DFT results

Within r²SCAN, zinc-blende BeSe (space group F-43m) (+1% biaxial strain in the (001) plane) is found to have an E(ε) − E(0) of 1.537 meV atom⁻¹ and a mean biaxial stress (tension positive) of 1.411 GPa. MoGeSi (space group I4mm, no. 107) was studied in TPSS, where its DOS near EF (about ±0.2 eV) equals 0.120 states/eV per atom. Within HSE06, the Nb-V-Rh compound Nb2VRh (space group P4/mmm, no. 123) (ε_biax = +3% in the (001) plane) (remark: without LO-TO splitting) is found to have a highest phonon wavenumber at q = 0 (without LO–TO splitting) of 282 cm-1. Within PET-OMAD-S (machine-learned potential), NiB (space group Pnma) is found to have an incompressibility of 271 GPa. Within r²SCAN, the Pd-Cu-Au-Zn compound Pd6CuAu2Zn3 (space group Cmmm, no. 65) (at 5 GPa) is found to have a theoretical band gap of 0.0 eV. Within evGW0@r2SCAN, stannite Cu2CdGeSe4 (ε_biax = -3.6% in the (001) plane) is found to have a theoretical band gap of 0.5 eV. Experiment gives unstrained Cu2CdGeSe4 (α, stannite type, I-42m) a band gap of 1.29 eV. Within r²SCAN, L12 MnPt3 (space group Pm-3m, no. 221) (ε_biax = -1.6% in the (110) plane) (remark: without LO-TO splitting) is found to have a highest phonon wavenumber at q = 0 (without LO–TO splitting) of 224 cm-1. Within LDA, ZnHg3Te4 (space group Amm2) is found to have a cell volume per atom of 34 Å3/atom. Zr3S5Te (space group P3m1, no. 156) (+3% uniaxial deformation along [11-20], cell otherwise fixed) was studied in LDA+SOC, where its DOS near EF (about ±0.2 eV) equals 0.210 states/eV per atom. LaNiSi2 (lanthanum nickel silicide) (space group R-3m, no. 166) was studied in HSE06, where its E_form equals -0.8 eV per atom. the Nb-Co-Ga compound Nb3Co2Ga3 (space group P-62m, no. 189) was studied in r²SCAN, where its DOS near EF (about ±0.2 eV) equals 0.307 states/eV per atom, its spin polarization around the Fermi energy equals -19.66 % and its highest spin moment of any atom equals 1.093 μB. ordered Ba0.5Sr0.5GaAl (space group P4mm, no. 99) was studied in r2SCAN+D3(BJ)+SOC, where its theoretical band gap equals 0.0 eV. Cs5AgCl4 (cesium silver chloride) (space group I4/mmm, no. 139) (+1.6% uniaxial deformation along [001], cell otherwise fixed) was studied in PET-MAD-S 1.6 (machine-learned potential), where its E(ε) − E(0) equals 0.999 meV atom⁻¹ and its uniaxial stress (+ tensile, − compressive) equals 0.431 GPa. Within r2SCAN+D3(BJ), Cd3Al3Sb3SO2 (space group Cm, no. 8) is found to have an E_form of -0.7 eV per atom. BaSb2O6 (space group P4/mmm, no. 123) (ε_biax = -1% in the (001) plane) was studied in HSE06, where its E(ε) − E(0) equals 3.258 meV atom⁻¹ and its mean biaxial stress (tension positive) equals -3.844 GPa. the W-Ru-Ir compound W2Ru5Ir (space group Amm2, no. 38) was studied in PET-OMAD-S (machine-learned potential), where its lowest optical-branch frequency at the BZ center (negative for an imaginary mode) equals 85.68 cm-1. Within PBEsol, B2 PdCu (ε_biax = -1% in the (111) plane) is found to have a cell volume per atom of 13 Å3/atom. As measured, unstrained PdCu (Pm-3m) has a volume of 13.34 Å³/atom (diffraction). Within PET-OMat-S (machine-learned potential), the Ta-W-Mo compound TaW3Mo4 (space group Pmmm, no. 47) (biaxially strained by +1.5% in the (100) plane, cell otherwise fixed) (remark: without LO-TO splitting) is found to have a highest phonon wavenumber at q = 0 (without LO–TO splitting) of 238 cm-1. Within DD-RSH-CAM, GaAl2P3 (gallium aluminum phosphide) (space group P3m1, no. 156) is found to have a theoretical lowest direct band-gap energy E_dir of 3.107 eV. the Nb-Ru compound NbRu7 (space group Fmm2, no. 42) was studied in optB88-vdW, where its DOS near EF (about ±0.2 eV) equals 0.872 states/eV per atom. the Mo-Cu-Al compound Mo6CuAl (space group Pm-3, no. 200) was studied in PBEsol, where its Hill-averaged shear modulus GH equals 118.6 GPa, its VRH Young's modulus equals 306.9 GPa, its elastic stiffness constant C11 equals 466.1 GPa, its elastic stiffness constant C12 equals 139.3 GPa, its elastic stiffness constant C44 equals 95.51 GPa and its Poisson's ratio (Hill) equals 0.294. Within LDA, InGa2NAs2 (space group Imm2) is found to have a DOS near EF (about ±0.2 eV) of 0.086 states/eV per atom. Within PBEsol, Ba2HgO2Br2 (space group C2/m, no. 12) is found to have a cell volume per atom of 26 Å3/atom. Within evGW@r2SCAN, BSCl (space group P21/m, no. 11) is found to have a theoretical lowest direct band-gap energy E_dir of 5.116 eV.